compound & space group & method & result & experiment \\
\hline
La6BO6N3 & Cmcm & r2SCAN shifted to the HSE06 gap & refractive index at 589 nm (along a) 2.26; refractive index at 589 nm (along b) 2.31; refractive index at 589 nm (along c) 2.29 & - \\
Ta3SeCl7 & P3m1 & r2SCAN+rVV10 shifted to the HSE06 gap & refractive index at 589 nm (across c) 2.13; refractive index at 589 nm (along c) 2.41 & - \\
C10H10N2O6 & P21/c & r2SCAN+rVV10 shifted to the HSE06 gap & refractive index at 589 nm (perpendicular to the ab plane) 1.59; refractive index at 589 nm (along b) 1.74; refractive index at 589 nm (along a) 2.32 & - \\
CrLaS3 & Pnma & r2SCAN shifted to the HSE06 gap & refractive index at 589 nm (along a) 3.74; refractive index at 589 nm (along b) 3.88; refractive index at 589 nm (along c) 3.50 & - \\
Sn3Co2S3 & R-3 & r2SCAN shifted to the HSE06 gap & refractive index at 589 nm (across c) 5.22; refractive index at 589 nm (along c) 4.86 & - \\
AgSbSBr2 & Cmcm & r2SCAN+rVV10 shifted to the HSE06 gap & refractive index at 589 nm (along a) 3.11; refractive index at 589 nm (along b) 2.97; refractive index at 589 nm (along c) 3.10 & - \\
(CH3NH3)2NaRuBr6 & C2/m & r2SCAN+rVV10 shifted to the HSE06 gap & refractive index at 589 nm (along c) 1.93; refractive index at 589 nm (along a) 2.12; refractive index at 589 nm (along b) 2.22 & - \\
C14H12CuN4O4 & P21/c & r2SCAN+rVV10 shifted to the HSE06 gap & refractive index at 589 nm (along b) 1.67; refractive index at 589 nm (at 42° from a) 1.77; refractive index at 589 nm (at 24° from c) 1.92 & - \\
K6Po2Se & Immm & r2SCAN shifted to the HSE06 gap+SOC & refractive index at 589 nm (along a) 2.21; refractive index at 589 nm (along b) 2.27; refractive index at 589 nm (along c) 2.25 & - \\
ZnRb2O2 & P21/c & r2SCAN shifted to the HSE06 gap & refractive index at 589 nm (at 52° from c) 1.76; refractive index at 589 nm (along b) 1.77; refractive index at 589 nm (at 23° from a) 1.81 & - \\
C2HAg2ClN2S2 & P21/c & r2SCAN+rVV10 shifted to the HSE06 gap & refractive index at 589 nm (at 3° from a) 2.02; refractive index at 589 nm (along b) 2.23; refractive index at 589 nm (nearly perpendicular to the ab plane) 2.32 & - \\
NH6B11O18 & C2/c & r2SCAN+rVV10 shifted to the HSE06 gap & refractive index at 589 nm (at 52° from a) 1.48; refractive index at 589 nm (along b) 1.51; refractive index at 589 nm (at 34° from c) 1.58 & - \\
AcNiOsO6 & P312 & r2SCAN+U shifted to the HSE06 gap & refractive index at 589 nm (across c) 2.74; refractive index at 589 nm (along c) 2.95 & - \\
Bi2Sr4O & I4mm & r2SCAN+rVV10 shifted to the HSE06 gap & refractive index at 589 nm (across c) 3.53; refractive index at 589 nm (along c) 3.44 & - \\
ScSi4B18C & C2/m & r2SCAN shifted to the HSE06 gap & refractive index at 589 nm (at 26° from c) 3.66; refractive index at 589 nm (along b) 3.80; refractive index at 589 nm (at 41° from a) 3.81 & - \\
Ti4LaSr2NaO12 & P-42m & r2SCAN shifted to the HSE06 gap & refractive index at 589 nm (across c) 2.33; refractive index at 589 nm (along c) 2.34 & - \\
Sn2Te5 & C2/m & r2SCAN+rVV10 shifted to the HSE06 gap & refractive index at 589 nm (at 11° from a) 4.47; refractive index at 589 nm (along b) 5.30; refractive index at 589 nm (at 24° from c) 4.02 & - \\
GaS2BrO8 & C2/m & r2SCAN shifted to the HSE06 gap & refractive index at 589 nm (along b) 1.58; refractive index at 589 nm (at 23° from c) 1.59; refractive index at 589 nm (at 37° from a) 1.87 & - \\
C14H18CoN12O8 & P-1 & r2SCAN+rVV10 shifted to the HSE06 gap & refractive index at 589 nm (at 27° from a) 1.50; refractive index at 589 nm (at 19° from c) 1.77; refractive index at 589 nm (at 25° from b) 1.89 & - \\
PbSO3 & Pnma & r2SCAN shifted to the HSE06 gap & refractive index at 589 nm (along a) 2.08; refractive index at 589 nm (along b) 2.07; refractive index at 589 nm (along c) 2.09 & PbSO3 (P21/m): refractive index = 2.052 (at 589 nm, immersion liquids) \\
SnHgTeO6 & P-31c & r2SCAN shifted to the HSE06 gap & refractive index at 589 nm (across c) 2.11; refractive index at 589 nm (along c) 2.09 & - \\
Zn2CaSrF8 & I-4 & r2SCAN shifted to the HSE06 gap & refractive index at 589 nm (across c) 1.48; refractive index at 589 nm (along c) 1.47 & - \\
TiAlLa3S7 & P63 & r2SCAN shifted to the HSE06 gap & refractive index at 589 nm (across c) 2.71; refractive index at 589 nm (along c) 1.69 & - \\
AuRb5H4 & C2/m & r2SCAN+rVV10 shifted to the HSE06 gap & refractive index at 589 nm (at 10° from c) 1.87; refractive index at 589 nm (nearly perpendicular to the bc plane) 1.87; refractive index at 589 nm (along b) 1.90 & - \\
ScRb5O4 & Pmmn & r2SCAN shifted to the HSE06 gap & refractive index at 589 nm (along a) 1.74; refractive index at 589 nm (along b) 1.74; refractive index at 589 nm (along c) 1.71 & - \\
Sr3CoRuO6 & C2/c & r2SCAN+U shifted to the HSE06 gap & refractive index at 589 nm (at 48° from b) 2.13; refractive index at 589 nm (at 43° from b) 2.20; refractive index at 589 nm (at 34° from a) 2.38 & - \\
UAcCa2O6 & R3 & r2SCAN+U shifted to the HSE06 gap & refractive index at 589 nm (across c) 1.97; refractive index at 589 nm (along c) 1.96 & - \\
Na(N2H4)2(BH4) & Cc & r2SCAN shifted to the HSE06 gap & refractive index at 589 nm (along b) 1.53; refractive index at 589 nm (at 34° from a) 1.53; refractive index at 589 nm (at 45° from c) 1.55 & - \\
NbCoTe2 & P3m1 & r2SCAN+rVV10 shifted to the HSE06 gap & refractive index at 589 nm (across c) 4.33; refractive index at 589 nm (along c) 3.44 & - \\
Li2TiSe3 & C2/m & r2SCAN shifted to the HSE06 gap & refractive index at 589 nm (along b) 2.61; refractive index at 589 nm (at 4° from a) 2.65; refractive index at 589 nm (nearly perpendicular to the ab plane) 3.38 & - \\
CsLi2TeI & I4mm & r2SCAN+rVV10 shifted to the HSE06 gap & refractive index at 589 nm (across c) 2.06; refractive index at 589 nm (along c) 2.07 & - \\
C24H30N4NiO2 & P-1 & r2SCAN+rVV10 shifted to the HSE06 gap & refractive index at 589 nm (at 25° from b) 1.73; refractive index at 589 nm (at 11° from a) 1.78; refractive index at 589 nm (at 29° from c) 1.96 & - \\